Computed values

* In6PSb5 (100) surface (C2, No. 5), 13.6 Å thick: r2SCAN calculated lowest direct band-gap energy E_dir 0.762 eV
* Pb5SnSe6 (Amm2), sheet, 2 layers: LDA calculated lowest direct band-gap energy E_dir 0.944 eV
* Ag3AuS2 (Ibam), (010) surface, 19.0 Å film: HSE12+SOC calculated lowest direct band-gap energy E_dir 2.574 eV
* PbSbO2I (010) surface (P21/m, No. 11), 10.6 Å thick: HSEsol calculated lowest direct band-gap energy E_dir 3.282 eV [measured: bulk PbSbO2I (alloy, I4/mmm): band gap = 2.48 eV (UV/Vis diffuse reflectance)]
* Cd2ZnSe3 (10-10) surface (P31m, No. 157), 12.6 Å thick: HSE06 calculated lowest direct band-gap energy E_dir 2.376 eV [measured: bulk Cd2ZnSe3 (alloy, P63mc): band gap = 1.99 eV (295 K, photoluminescence)]
* BaAl2Te4 (100) surface (P4/nbm, No. 125), 12.7 Å thick: GW (G0W0 from PBEsol) calculated lowest direct band-gap energy E_dir 3.313 eV
* alpha-MgCl2 (R-3m), sheet, 1 layer: rev-vdW-DF2 calculated lowest direct band-gap energy E_dir 5.937 eV [measured: bulk MgCl2 (R-3m): band gap = 9.2 eV]
* KCdSbCl6 (11-20) surface (P312, No. 149), 13.7 Å thick: N12-SX calculated lowest direct band-gap energy E_dir 4.318 eV
* Ga2Al3As2Sb3 (R3m, No. 160): HSE06 calculated lowest direct band-gap energy E_dir 0.468 eV
* Cd2ZnS2Te (11-20) surface (P3m1, No. 156), 10.4 Å thick: LDA calculated lowest direct band-gap energy E_dir 1.108 eV
* Tl2CdGeS4 (001) surface (I-42m, No. 121), 13.0 Å thick: HSE06 calculated lowest direct band-gap energy E_dir 0.617 eV
* CsAuH3 (100) surface (I4/mmm, No. 139), 12.5 Å thick: HSE06 calculated lowest direct band-gap energy E_dir 4.159 eV